First-principles data

formula  space group  case  method  remark  result  experiment
BaLuP2O8  P-3m1  +2% biaxial strain in the (0001) plane, other dimensions held  HSE03+SOC  -  density of states within about 0.4 eV of the Fermi level 0.705 states/eV per atom; energy relative to the unstrained cell 6.659 meV/atom; mean in-plane stress, positive in tension 3.241 GPa  -
RbAu₂PSe₄  I222  -  PET-MAD-S 1.6 (machine-learned potential)  without LO-TO splitting  highest zone-center phonon 404 cm⁻¹  -
Ta₃Nb₂C₅ (tantalum niobium carbide)  Immm  -  DFT (r2SCAN)  -  lattice constant a 3.158 Å; lattice constant b 4.475 Å; lattice constant c 15.80 Å; density 11.73 g/cm³; mean distance to the nearest neighbour 2.229 Å; shortest distance from Nb to its first shell of neighbours 2.234 Å  -
Ti₂RhNiAg₂Al₂  P4mm  -  DFT (PBEsol)  -  calculated band gap 0.00 eV  -
CsCN  Pmmn  -  DFT (PBEsol)  -  lowest optical phonon at the zone centre (negative if imaginary) 11.81 cm⁻¹; mean electronic relative permittivity 2.193; long-wavelength refractive index (mean over directions) 1.481  -
Ni₃InSnS₂ (nickel indium tin sulfide)  R3̄m  -0.75% biaxial strain in the (0001) plane  HISS  -  density of states within about 0.2 eV of the Fermi level 0.270 states/eV per atom; energy relative to the unstrained cell 0.906 meV/atom; mean in-plane stress, positive in tension -1.203 GPa  -
GaAlAsSb  Pmc2₁  -  hybrid DFT (HSE06)  -  calculated smallest direct gap 0.858 eV  -
TaNbAs2  Imm2  -  DFT (LDA)  -  volume 16.9 Å³ per atom  -
ScOBr  C2/m  -  PET-MAD-S 1.6+D3(BJ) (machine-learned potential)  -  volume 19.5 Å³ per atom  ScOBr (Pmmn): volume = 20.36 Å³/atom (293 K, diffraction)
Ag₄Cd₂SnGeS₈  Pm  at 3 GPa  BEEF-vdW  -  electron effective mass 0.14 electron masses  -
Ga7As6Sb  R3m  -  DFT (r2SCAN)  doubtful: the gap is so narrow that the bands may be crossed or inverted  calculated smallest direct gap 0.035 eV  -
La2CrAlO6  P4/mmm  -  mTASK  not the ground state  largest spin moment on one atom 2.956 μB  -